Q: What does r2SCAN meta-GGA give for Ir5V (No. 65)?
A: The unit-cell edge length a is 3.821 Å, the b is 11.43 Å, the lattice constant c is 3.833 Å, the ρ is 20.07 g/cc, the average nearest-neighbor distance is 2.663 Å and the smallest interatomic separation is 2.653 Å.

Task: estimate the r2SCAN meta-GGA result for Mg2Sc2Co (I4/mmm).
Answer: unit-cell edge length a 3.214 Å, lattice constant c 19.60 Å, ρ 3.240 g/cc, average nearest-neighbor distance 2.879 Å and smallest interatomic separation 2.725 Å

Q: What does r2SCAN meta-GGA give for Nb2Fe (I4/mcm)?
A: The unit-cell edge length a is 5.999 Å, the lattice constant c is 5.184 Å, the ρ is 8.605 g/cc, the average nearest-neighbor distance is 2.590 Å and the smallest interatomic separation is 2.590 Å.

Q: What does r2SCAN meta-GGA give for ScAg2Zn (Cmcm)?
A: The unit-cell edge length a is 5.887 Å, the b is 10.41 Å, the lattice constant c is 4.632 Å, the ρ is 7.627 g/cc, the average nearest-neighbor distance is 2.854 Å and the smallest interatomic separation is 2.833 Å.

Task: estimate the r2SCAN meta-GGA result for a calcium substitutional on magnesium (13-fold site) in CuMg5Pd2 (No. 55) (1 in 20).
Answer: unit-cell edge length a 5.675 Å, b 10.94 Å, lattice constant c 4.473 Å, ⟨dNN⟩ (dopant site, 13-fold coordination) 3.068 Å and relative change in mean atomic volume 2.788 %

Q: What does r2SCAN meta-GGA give for Ca3Ag2Ga (P4/mmm)?
A: The unit-cell edge length a is 3.616 Å and the lattice constant c is 11.36 Å.

Q: What does DFT (PBEsol) give for AgBaF6Ni (No. 5)?
A: The unit-cell edge length a is 5.803 Å, the b is 9.682 Å, the lattice constant c is 5.189 Å, the ρ is 4.763 g/cc, the average nearest-neighbor distance is 2.020 Å and the average distance from Ag to its 6 nearest neighbors is 2.312 Å.

Q: What does r2SCAN meta-GGA give for MoTa2Zn (No. 123)?
A: The unit-cell edge length a is 3.273 Å and the lattice constant c is 6.094 Å.

Task: estimate the r2SCAN meta-GGA result for ω-tungsten diboride.
Answer: unit-cell edge length a 3.012 Å and lattice constant c 13.95 Å
In experiments on it, a = 2.984, c = 13.886 Å (polycrystal, powder XRD).

Task: estimate the r2SCAN meta-GGA result for a hafnium substitutional on calcium (11-fold site) in Ca2CuGe2 (No. 12) (1 in 12).
Answer: unit-cell edge length a 10.47 Å, b 4.316 Å, lattice constant c 10.45 Å, ⟨dNN⟩ (dopant site, 11-fold coordination) 2.991 Å and relative change in mean atomic volume -2.178 %

Task: estimate the r2SCAN meta-GGA result for a scandium substitutional on calcium in a sheet of CaO6S2 (1 in 4).
Answer: unit-cell edge length a 5.624 Å, thickness d from the bottommost to the topmost atom 2.880 Å, ⟨dNN⟩ (dopant site, 6-fold coordination) 2.266 Å and relative change in area per atom -1.080 %

Q: What does r2SCAN meta-GGA give for a silver substitutional on magnesium in Al3B10Mg2 (No. 191) (12.5% Ag)?
A: The unit-cell edge length a is 3.023 Å, the lattice constant c is 16.79 Å, the ⟨dNN⟩ (dopant site, 12-fold coordination) is 2.556 Å and the relative change in mean atomic volume is 0.787 %.

Task: estimate the r2SCAN meta-GGA result for a germanium substitutional on aluminum (site 2 of 3) in Al10Ba7 (No. 166) (1 in 20).
Answer: unit-cell edge length a 6.043 Å, lattice constant c 49.25 Å, ⟨dNN⟩ (dopant site, 3-fold coordination) 2.686 Å and relative change in mean atomic volume -0.779 %

Q: What does r2SCAN meta-GGA give for ordered chalcopyrite zinc tin phosphide?
A: The unit-cell edge length a is 5.652 Å and the lattice constant c is 11.31 Å.
Experimentally, it has a = 5.65, c = 11.3 Å (chalcopyrite, 298 K).

Q: What does r2SCAN meta-GGA give for a hafnium substitutional on calcium (7-fold site) in Ca5Ir3O12 (No. 189) (1 in 10)?
A: The unit-cell edge length a is 9.294 Å, the lattice constant c is 3.214 Å, the ⟨dNN⟩ (dopant site, 7-fold coordination) is 2.176 Å and the relative change in mean atomic volume is -1.332 %.

Task: estimate the r2SCAN meta-GGA result for a bismuth substitutional on tellurium in AgLaS2SrTe (No. 63) (25% Bi).
Answer: unit-cell edge length a 4.172 Å, b 14.70 Å, lattice constant c 11.66 Å, ⟨dNN⟩ (dopant site, 2-fold coordination) 2.770 Å and relative change in mean atomic volume 1.254 %

Task: estimate the HSE06 hybrid DFT result for fergusonite lanthanum niobate (No. 15).
Answer: unit-cell edge length a 7.407 Å, b 11.57 Å, lattice constant c 5.243 Å, ρ 5.872 g/cc, average nearest-neighbor distance 1.961 Å and ∠(a, c) of the conventional cell 131.9 °
In the lab, it shows a = 5.558, b = 11.529, c = 5.201 Å (monoclinic fergusonite, 300 K, I2/a setting, powder XRD, on the paper's own axes) and a density of 5.906 g/cm³ (monoclinic, powder, X-ray density, XRD unit cell).

Q: What does r2SCAN meta-GGA give for ZrPd2Ag (P4/mmm)?
A: The unit-cell edge length a is 3.446 Å, the lattice constant c is 5.790 Å, the ρ is 9.947 g/cc, the average nearest-neighbor distance is 2.834 Å and the smallest interatomic separation is 2.833 Å.

Task: estimate the r2SCAN meta-GGA result for LaZn5Ga2 (Immm).
Answer: unit-cell edge length a 4.099 Å, b 7.092 Å, lattice constant c 9.800 Å, ρ 7.054 g/cc, average nearest-neighbor distance 2.579 Å and smallest interatomic separation 2.468 Å

Task: estimate the DFT (PBEsol) result for Al substituting for Ge (site 1 of 9) in Ge9Si5 (Imm2) (1 in 18).
Answer: unit-cell edge length a 3.949 Å, b 3.948 Å, lattice constant c 39.44 Å, ⟨dNN⟩ (dopant site, 4-fold coordination) 2.454 Å and relative change in mean atomic volume 0.463 %

Task: estimate the DFT (PBEsol) result for a film with its surfaces parallel to the (110) planes of CoPdTiZr (about 8 Å thick (on the ordered crystal's own axes)).
Answer: unit-cell edge length a 4.171 Å, b 6.974 Å, average nearest-neighbor distance 2.505 Å and thickness d from the bottommost to the topmost atom 6.406 Å

Q: What does r2SCAN meta-GGA give for Au3Cu13 (No. 38)?
A: The unit-cell edge length a is 7.285 Å, the b is 7.427 Å and the lattice constant c is 7.505 Å.

Q: What does DFT (PBEsol) give for Al4CuRu (No. 123) (under +0.75% of biaxial strain in the (001) plane)?
A: The unit-cell edge length a is 4.138 Å and the lattice constant c is 5.731 Å.

Q: What does r2SCAN meta-GGA give for MgSr5Zn2 (No. 69)?
A: The unit-cell edge length a is 12.35 Å, the b is 12.35 Å and the lattice constant c is 16.21 Å.

Task: estimate the r2SCAN meta-GGA result for an antimony substitutional on germanium in clinopyroxene manganese metagermanate (1 in 8) (remark: not the ground state).
Answer: unit-cell edge length a 10.10 Å, b 9.219 Å, lattice constant c 5.297 Å, ⟨dNN⟩ (dopant site, 4-fold coordination) 2.072 Å and relative change in mean atomic volume 1.467 %

Q: What does r2SCAN meta-GGA give for an antimony substitutional on selenium (next to 4 Hg) in BeHg3Se2Te2 (No. 25) (1 in 8)?
A: The unit-cell edge length a is 4.260 Å, the b is 4.290 Å, the lattice constant c is 12.79 Å, the ⟨dNN⟩ (dopant site, 4-fold coordination) is 2.700 Å and the relative change in mean atomic volume is 0.701 %.

Task: estimate the r2SCAN meta-GGA result for a mercury substitutional on zinc in In5Zn2Zr4 (No. 10) (25% Hg).
Answer: unit-cell edge length a 7.517 Å, b 3.203 Å, lattice constant c 9.697 Å, ⟨dNN⟩ (dopant site, 11-fold coordination) 2.978 Å and relative change in mean atomic volume 1.488 %

Task: estimate the r2SCAN meta-GGA result for a lithium substitutional on copper in Cu6TaTi2 (No. 191) (8.33% Li).
Answer: unit-cell edge length a 7.339 Å, lattice constant c 2.554 Å, ⟨dNN⟩ (dopant site, 11-fold coordination) 2.652 Å and relative change in mean atomic volume 0.473 %

Q: What does r2SCAN meta-GGA give for Pd3AgZn (C2/m)?
A: The unit-cell edge length a is 14.79 Å, the b is 2.878 Å and the lattice constant c is 7.278 Å.

Q: What does HSE06 hybrid DFT give for a cobalt substitutional on vanadium in calcium orthovanadate (No. 12) (1 in 8)?
A: The unit-cell edge length a is 9.979 Å, the b is 5.516 Å, the lattice constant c is 6.758 Å, the ⟨dNN⟩ (dopant site, 4-fold coordination) is 1.706 Å and the relative change in mean atomic volume is 0.084 %.

Task: estimate the r2SCAN meta-GGA result for a ruthenium substitutional on magnesium in magnesium peroxide (No. 205) (1 in 8).
Answer: unit-cell edge length a 4.856 Å, ⟨dNN⟩ (dopant site, 6-fold coordination) 2.012 Å and relative change in mean atomic volume 1.870 %

Task: estimate the r2SCAN meta-GGA result for a cadmium substitutional on indium in InLa3Mg2 (No. 12) (1 in 4).
Answer: unit-cell edge length a 5.584 Å, b 16.81 Å, lattice constant c 3.997 Å, ⟨dNN⟩ (dopant site, 8-fold coordination) 3.418 Å and relative change in mean atomic volume -0.274 %